Computed values

## KAuBr3, (100) film, about 11 Å thick (on the ordered crystal's own axes)
HISS results
computed band gap: 0.98 eV

## Bi₂CaSc in R3̄m, (101̄0)-oriented surface, 12.2 Å slab
HSE06 results
computed band gap: 0.00 eV

## Mo₄V in C2/m
rMS-RPBEl results
computed band gap: 0.00 eV

## rutile molybdenum dioxide, (1 1 0)-oriented surface, 10.4 Å slab
HISS results
computed band gap: 0.00 eV

## F₆SrZn₂ in C2/m, (0 1 0)-oriented surface, 4.0 Å slab
HISS results
computed band gap: 7.83 eV

## CsMo₂O₈V in P3̄m1, (101̄0)-oriented surface, 9.8 Å slab
HSE06 results
computed band gap: 2.47 eV

## Fr₂Se₃ in Cmc2₁, (1 1 0)-oriented surface, 19.5 Å slab
HISS results
computed band gap: 2.25 eV

## Bi₂LaSb₂ in Cmcm, (0 0 1)-oriented surface, 7.1 Å slab
r²SCAN results
computed band gap: 0.00 eV

## Bi₂Ti in I4/mcm, (1 0 1)-oriented surface, 4.5 Å slab
HSE06 results
computed band gap: 0.00 eV

## AsBa₂Pt₆Si in R3̄m
HISS results
computed band gap: 0.00 eV

## Cl₆Li₂MnPb in R3̄
HSE06 results
computed band gap: 4.30 eV

## fcc lanthanum in Fm3̄m
rev-vdW-DF2 results
computed band gap: 0.00 eV
expt.: band gap 0 eV (a metal, no gap)